First-principles data

SCAN run on rhombohedral PbCdSe2 (R-3m), at a pressure of 1 GPa finished: calculated minimum direct energy gap = 1.045 eV
HSE06 hybrid DFT run on trigonal LaScO3 (P3m1) finished: calculated minimum direct energy gap = 5.352 eV; vs expt.: LaScO3 (Pnma): band gap = 6.0 eV (onset of optical conductivity)
GGA-PBEsol run on HgZn2S3 (P3m1), +0.5% biaxial strain in the (0001) plane finished: calculated minimum direct energy gap = 0.397 eV
HSE06 hybrid DFT run on tetragonal CdZnO2 (P-4m2) finished: calculated minimum direct energy gap = 1.409 eV
r2SCAN+D3(BJ) run on tetragonal GaN5O14 (I-4), (001) in-plane biaxial strain of +3% finished: calculated minimum direct energy gap = 1.934 eV
AM05 run on monoclinic GeSi2O6 (C2) finished: calculated minimum direct energy gap = 4.918 eV
GGA-PBE run on trigonal Y2O2Se (P-3m1) finished: calculated minimum direct energy gap = 2.466 eV
GGA-PBEsol run on rhombohedral Zr3Si3N8 (R3), (0001) in-plane biaxial strain of +1.2% finished: calculated minimum direct energy gap = 2.373 eV
DFT-LDA run on GaAlN2 (I41/amd), at 9 GPa finished: calculated minimum direct energy gap = 2.094 eV
DFT-LDA run on trigonal In3GaSe4 (P3m1) (remark: doubtful: the gap is so narrow that the bands may be crossed or inverted) finished: calculated minimum direct energy gap = 0.132 eV
GGA-PBEsol run on rhombohedral Sr2NCl (R-3m), (0001) in-plane biaxial strain of +2% finished: calculated minimum direct energy gap = 1.782 eV
DFT-LDA run on w-AlN, constrained to the GaN lattice finished: calculated minimum direct energy gap = 3.747 eV; vs expt.: unstrained AlN (wurtzite, P63mc): band gap = 6.28 eV (300 K)
PBE+D4 run on orthorhombic Ba4MgZnAs4 (I222), (001) in-plane biaxial strain of -2.25% finished: calculated minimum direct energy gap = 0.716 eV
GGA-PBE run on monoclinic Sn3GeSi2N8 (Pm), (100) in-plane biaxial strain of +1% finished: calculated minimum direct energy gap = 1.030 eV
B3LYP run on hexagonal Lu3CuS3Te2 (P-62m) finished: calculated minimum direct energy gap = 2.688 eV
HSE06 hybrid DFT run on InAlPSb (Pmm2), +2% biaxial strain in the (001) plane, other dimensions held finished: calculated minimum direct energy gap = 0.618 eV
DFT-LDA run on tetragonal Pb2TiSnO6 (P4mm), uniaxial strain ∥ [001]: -2.4% finished: calculated minimum direct energy gap = 2.449 eV
HSE06@PBE run on rhombohedral Cs4PbBr6 (R-3c), constrained to the Cs4PbI6 lattice finished: calculated minimum direct energy gap = 4.624 eV
PBE0@PBE run on orthorhombic BaPbZr2O6 (Amm2) finished: calculated minimum direct energy gap = 5.850 eV
GGA-PBE run on orthorhombic Mg3ZnO4 (Pmmm), [001]–[100] shear strain: +2.25% finished: calculated minimum direct energy gap = 3.283 eV
r2SCAN meta-GGA run on tetragonal YIn2AlN4 (I4/mmm) finished: calculated minimum direct energy gap = 0.949 eV
PBE+D3(BJ) run on rhombohedral InGaZnO4 (R3m), uniaxial strain ∥ [11-20]: +0.5% finished: calculated minimum direct energy gap = 1.069 eV; vs expt.: unstrained InGaZnO4 (R-3m): band gap = 3.27 eV (powder, optical gap)
HSE06@PBE run on Sr2HfPbO6 (Fm-3m) finished: calculated minimum direct energy gap = 4.305 eV
PBE0@PBE run on LiHNb2O6 (R3), at 1.5 GPa finished: calculated minimum direct energy gap = 5.806 eV